According to PET-OMat-S (machine-learned potential), zincblende zinc sulfide (+1.5% biaxial strain in the (001) plane) has a volume of 20.5 Å^3/atom. Experimentally, unstrained ZnS (F-43m) has a volume of 19.09 Å³/atom (diffraction). According to PBEsol, rocksalt magnesium selenide has a calculated VBM–CBM gap of 1.76 eV. In the lab, MgSe (zinc blende, F-43m) shows a band gap of 4.05 eV (300 K). At the PBE level, B2 IrAl (space group Pm-3m) shows a polycrystalline shear modulus in the Voigt-Reuss-Hill approximation of 102.1 GPa, a Young's modulus (Voigt–Reuss–Hill average) of 267.0 GPa, an elastic constant C11 of 329.8 GPa, an elastic constant C12 of 182.8 GPa, an elastic constant C44 of 127.2 GPa and a polycrystalline Poisson's ratio ν (Hill average) of 0.308. According to HSE06@PBE, SnGeO₄ (space group Cmmm) has a calculated VBM–CBM gap of 2.76 eV. At the PET-OMat-S (machine-learned potential) level, Al3PAs2 (space group I-4m2) shows a volume of 22.6 Å^3/atom. At the PBE level, In₂ScN₃ (space group P-3m1) shows a hole effective mass mh* harmonically averaged over directions of 0.425 mₑ. At the PET-OMAD-S (machine-learned potential) level, AlB₂P₃ (space group Imm2) shows a polycrystalline shear modulus in the Voigt-Reuss-Hill approximation of 85.46 GPa, a Young's modulus (Voigt–Reuss–Hill average) of 209.6 GPa, a maximum zone-centre phonon frequency ω_max of the modelled cell of 731.4 cm⁻¹, a mixing energy relative to BP and AlP in the F-43m structure of 162.9 meV atom⁻¹, a polycrystalline Poisson's ratio ν (Hill average) of 0.226 and a theoretical Vickers hardness (Hv, empirical model) of 12.90 GPa. According to GW (G0W0 from PBE), CaMg₂As₂ (space group P-3m1) (at 4 GPa) has a calculated lowest direct bandgap of 2.794 eV.